DFT results

## hexagonal LiO (space group P63/mmc), wurtzite input cell
MACE-MPA-0 (machine-learned potential) results
formation energy per atom: -1.1 eV atom⁻¹
lab value: Li2O2 (hexagonal, P63/mmc): formation enthalpy = -636 kJ/mol

## ferrocene (C10H10Fe) (space group P21/c), external pressure of 3 GPa
HSE06+D3(BJ) results
calculated minimum direct band gap: 4.970 eV

## B20 MnSi
r2SCAN results
DOS within ~0.2 eV of EF: 0.274 states/eV per atom
spin polarisation near the Fermi level: -51.41 %
Voigt–Reuss–Hill shear modulus: 105.5 GPa
Young's modulus (Voigt–Reuss–Hill average): 266.2 GPa
elastic stiffness coefficient c11: 352.0 GPa
elastic stiffness coefficient c12: 102.7 GPa
lab value: C11 = 316.5 GPa (cubic B20, single crystal, 300 K, resonant ultrasound spectroscopy), C12 = 86.96 GPa (cubic B20, single crystal, 300 K, resonant ultrasound spectroscopy)

## NbPtSe2Te2, two-dimensional (2D) nanosheet
PBEsol results
calculated bandgap energy: 0.0 eV

## U2Ni3Al (space group P63/mmc)
r2SCAN results
remark: doubtful
lowest optical phonon frequency at Γ (imaginary shown as negative): 46.97 1/cm

## monoclinic InAlTeSe2 (space group Cm)
rVV10 results
remark: doubtful: the gap is so narrow that the bands may be inverted
hole effective mass (harmonic mean over directions): 0.594 m_0

## orthorhombic La4In5Se13 (space group Pbam), using the La4In5S13 cell parameters
HSE06 results
DOS within ~0.4 eV of EF: 0.122 states/eV per atom

## orthorhombic KMg2F5 (space group Immm), using the KCd2F5 cell parameters
r2SCAN results
remark: doubtful
hole effective mass (harmonic mean over directions): 3.324 m_0